Simulation summary

At the PBE+D3(BJ) level, monoclinic NbW3S3Se5 (Pm, monoclinic) (+3.6% biaxial strain in the (001) plane) shows a volume of 20.4 Å³/atom.
According to MACE-MPA-0 (machine-learned potential), orthorhombic Fe3CoNi8 (Pmmm, orthorhombic) (-3.6% biaxial strain in the (001) plane) has a volume of 10.8 Å³/atom.
According to PET-MAD-S 1.6+D3(BJ) (machine-learned potential), 3R-molybdenum disulfide (at 6 GPa) has a volume of 16.2 Å³/atom. Experimentally, MoS2 (R3m) at ambient pressure has a volume of 17.68 Å³/atom (diffraction).
According to PBE+D3(BJ), BiSbSe3 (Cm) has a volume of 26.8 Å³/atom.